Within DFT-r2SCAN, Ba2RuRhPb2 (P-4m2) (remark: without LO-TO splitting) is found to have a highest zone-center phonon of 166 cm⁻¹.
Zn3CdS3Te (P3m1) (at a pressure of 2 GPa) was studied in DD-RSH-CAM, where its calculated band gap equals 1.59 eV.
Within WC, V4RhAu3 (I4/mmm) (on the lattice of Ta4RhAu3) is found to have a density of states within about 0.2 eV of the Fermi level of 1.129 states/eV per atom and a largest spin moment on one atom of 0.000 μB.
α-V2Zn2O7 was studied in DFT-r2SCAN, where its lowest optical phonon at the zone centre (negative if imaginary) equals 73.52 cm⁻¹, its mean electronic relative permittivity equals 4.148 and its long-wavelength refractive index (mean over directions) equals 2.037.
YMg6Ca (P-6m2) was studied in PET-OMat-S (machine-learned potential), where its lowest optical phonon at the zone centre (negative if imaginary) equals 71.23 cm⁻¹.
chalcostibite CuSbS2 (at a pressure of 8 GPa) was studied in DFT-r2SCAN, where its volume equals 18.7 Å³ per atom. In experiments on CuSbS2 (Pnma) at ambient pressure, the volume is 20.70 Å³/atom (diffraction).
Within DFT-PBEsol, ScCaB4 (P6/mmm) is found to have a formation energy of -0.54 eV per atom.
BeHg2Se2Te (Imm2) was studied in PET-OMat-S (machine-learned potential), where its bulk modulus equals 45 GPa.
Ag2SiSe3 (P21/c) was studied in DFT-PBEsol, where its bulk modulus equals 38 GPa.
Pb3SnGe4 (P3m1) was studied in r2SCAN+rVV10, where its formation energy equals 0.24 eV per atom.
GaAgZnTe3 (Cm) was studied in DFT-r2SCAN, where its volume equals 30.0 Å³ per atom.
Cd3MnO4 (Pmmm) was studied in DFT-PBEsol, where its volume equals 12.3 Å³ per atom.
NiB4 (R-3m) was studied in DFT-r2SCAN, where its lattice constant a equals 2.903 Å, its lattice constant c equals 14.95 Å, its density equals 4.654 g/cm³ and its mean distance to the nearest neighbour equals 1.754 Å.
Within PET-MAD-S 1.6 (machine-learned potential), GaY4N5 (Immm) is found to have a volume of 13.8 Å³ per atom.
LaGe (Pnma) was studied in OFR2, where its density of states within about 0.2 eV of the Fermi level equals 0.821 states/eV per atom.
Within MS2, CuNi2Si (I4/mmm) is found to have a density of states within about 0.2 eV of the Fermi level of 0.490 states/eV per atom and a mean Fermi velocity of 5.227 10⁵ m/s.
Within DFT (LDA), Al4N3P (Pmm2) is found to have a formation energy of -1.29 eV per atom.
Within DFT-r2SCAN, SnAg2BaS4 (I222) (uniaxial strain ∥ [010]: -3.6%) is found to have a volume of 25.1 Å³ per atom. In experiments on unstrained SnAg2BaS4 (I222), the volume is 24.78 Å³/atom (diffraction).
Within DFT-PBEsol, InBP2 (R3m) (uniaxial strain ∥ [1-100]: +1.2%) is found to have a density of states within about 0.2 eV of the Fermi level of 0.090 states/eV per atom, an energy relative to the unstrained cell of 0.643 meV/atom and a uniaxial stress, positive in tension of 1.040 GPa.
FeMnS2 (P-4m2) was studied in DFT-HSE06, where its magnetic moment equals 1.75 μB per atom.
RbTe (Pbam) was studied in r2SCAN+D3(BJ), where its volume equals 38.8 Å³ per atom.
cubic ZrN was studied in rVV10, where its density of states within about 0.2 eV of the Fermi level equals 0.349 states/eV per atom and its mean Fermi velocity equals 9.806 10⁵ m/s.
Within GFN1-xTB (tight binding), AlB5P5As (Pm) (+1% uniaxial strain along [010]) is found to have an energy relative to the unstrained cell of 0.994 meV/atom and a uniaxial stress, positive in tension of 2.356 GPa.
Within DFT (LDA), Ag2CdPbTe4 (I-42m) is found to have a formation energy of -0.09 eV per atom.